DFT results

PET-OMat-S (machine-learned potential) gives GaAl6As5Sb2 [R3m] (-0.8% biaxial strain in the (0001) plane) a cell volume per atom of 25.1 A^3/atom.
DFT-PBE predicts that Fe3CoNi2 [P4/mmm] (-1% biaxial strain in the (001) plane) has a cell volume per atom of 11.2 A^3/atom.
PBE+D3(BJ) predicts that SiO2 [Fd-3m] (-2.4% uniaxial strain along [001]) has a cell volume per atom of 17.5 A^3/atom. When unstrained SiO2 (Fd-3m) is measured, the volume is 15.04 Å³/atom (diffraction).
DFT-PBE gives HfSnO4 [Cmmm, orthorhombic] (+1% biaxial strain parallel to (001)) a cell volume per atom of 12.9 A^3/atom.